Simulation summary

Compound; Symmetry; Case; Method; Remark; Result; experiment
trigonal AuIn2Cl3; P-3m1; -; PBEsol; -; hole effective mass (harmonic mean over directions) 0.552 m_0; -
MgTiO3; P4mm; -; PBEsol+U; -; theoretical direct band gap 3.688 eV; MgTiO3 (R-3): band gap 3.7 eV (298 K)
orthorhombic AlBP2; Amm2; -; PBE+D4; doubtful: so small a gap may close between the k-points; theoretical bandgap 0.09 eV; -
tetragonal Ta2MgCaN4; I-4m2; -1.5% biaxial strain in the (001) plane; PET-OMat-S (machine-learned potential); -; volume 10.9 Å3/atom; -
rhombohedral PtNi; R-3m; +2% biaxial strain in the (0001) plane; PBE; doubtful; ΔE vs. the undeformed cell 12.94 meV per atom; -
Sn3SiO8; P2/m; -; WC; -; theoretical direct band gap 1.375 eV; -
ScAlO3; R32; on the lattice of InAlO3; PW91; doubtful; electron effective mass 1.21 m_0; -
trigonal Mg4H2O5; P-3m1; +0.5% uniaxial strain along [1-100]; HSE06@PBE; -; theoretical bandgap 6.12 eV; -
rhombohedral ordered PbS0.5Se0.5; R-3m; +0.75% biaxial strain in the (0001) plane; PET-MAD-S 1.6 (machine-learned potential); without LO-TO splitting; highest phonon wavenumber at q = 0 (without LO–TO splitting) 187 cm⁻¹; -
CuSe; P4/nmm; -0.75% uniaxial strain along [100]; PBE+D3(BJ); -; "unit cell dimension c 5.250 Å; volumetric mass density 6.587 g/cm³; mean nearest-neighbour distance 2.425 Å; minimum distance from Se to its nearest neighbors 2.425 Å; longest center-to-vertex distance in the Se coordination polyhedron 2.425 Å; mean transverse normal strain 0.248 %"; unstrained CuSe (klockmannite, P63/mmc): density 6.12 g/cm³ (from lattice constants, X-ray)
orthorhombic CSiO4; C2221; -; LDA; -; volume 9.6 Å3/atom; -
orthorhombic lithium scandium oxide; Pnma; -; PBEsol; -; volume 11.5 Å3/atom; -
antifluorite dirhodium phosphide; -; -; vdW-DF-cx; -; "single-crystal elastic constant C44 52.07 GPa; VRH Poisson's ratio 0.335; isotropic aggregate VP 6.189 km s⁻¹; isotropic aggregate VS 3.085 km s⁻¹; Debye temperature from elastic constants 427.5 K"; -
tetragonal LiAsSe2; P4/mmm; -; r2SCAN+D3(BJ); doubtful: it includes the strain energy of another functional's geometry; formation energy from the elements -0.53 eV/atom; -
monoclinic hafnium(IV) oxide; -; -2% biaxial strain in the (001) plane; PBE; -; volume 11.4 Å3/atom; unstrained HfO2 (P21/c): volume 11.53 Å³/atom (diffraction)
tetragonal Ti2Sc3N3O4; I-4m2; -; SevenNet-l3i5 (machine-learned potential); -; formation energy from the elements -2.20 eV/atom; -
rhombohedral SnHgSiO; R3m; -; SevenNet-l3i5 (machine-learned potential); -; formation energy from the elements -0.12 eV/atom; -
orthorhombic strontium tin oxide; Cmcm; -; rigid-ion Morse (force field); -; volume 13.3 Å3/atom; SrSnO3 (Pnma): volume 13.13 Å³/atom (diffraction)
monoclinic SiSBr2; C2/m; -; r2SCAN; -; N(E) within ~0.2 eV of EF 0.287 states/eV per atom; -
rhombohedral ordered PbHf0.5Ti0.5O3; R3m; -; SevenNet-l3i5 (machine-learned potential); -; volume 13.7 Å3/atom; -
2H-germanium carbide; -; -; revPBE; doubtful: it includes the strain energy of another functional's geometry; total energy with respect to the Cm structure -306.1 meV per atom; -
trigonal ordered ZrS0.5Se1.5; P-3m1; -; SCAN; -; theoretical bandgap 0.45 eV; -
cubic Ga2RhLi; Fm-3m; -; PW91; -; "N(E) within ~0.2 eV of EF 0.420 states/eV per atom; average vF 7.725 10⁵ m/s"; -
trigonal PdCo2; P-3m1; +1.5% uniaxial strain along [0001], other dimensions held; PBE; -; total magnetic moment per atom 1.26 Bohr magnetons per atom; -
orthorhombic MgNa2Se2; Ibam; -1.2% uniaxial strain along [001]; LAK; -; electron effective mass 0.25 m_0; -
monoclinic hafnium(IV) silicate; C2; on the lattice of TiSiO4; PBE; -; "mean nearest-neighbour distance 1.705 Å; average distance from the Hf site to its 4 nearest neighbors 1.945 Å"; -
monoclinic NiEr2SiGe; C2/m; -; PBE; -; volume 18.9 Å3/atom; -
monoclinic ordered In0.75Ga0.25Te0.5Se0.5; C2; +1.5% biaxial strain in the (010) plane; PET-MAD-S 1.6 (machine-learned potential); -; volume 31.1 Å3/atom; -
Co2Pt2GeSi3; Pm; -; LAK; -; N(E) within ~0.2 eV of EF 0.179 states/eV per atom; -
tetragonal VNaK2O3; P42/mnm; -; r2SCAN; -; maximum site-projected spin moment 0.000 μB; -
tetragonal Al3As2Sb; I-4m2; -; PBE; -; theoretical bandgap 1.20 eV; -
monoclinic ordered NiGe0.25Si0.75; Pm; +1.5% uniaxial strain along [001]; LDA; -; "N(E) within ~0.2 eV of EF 0.283 states/eV per atom; ΔE vs. the undeformed cell 1.369 meV per atom; uniaxial stress (tension positive) 2.242 GPa"; -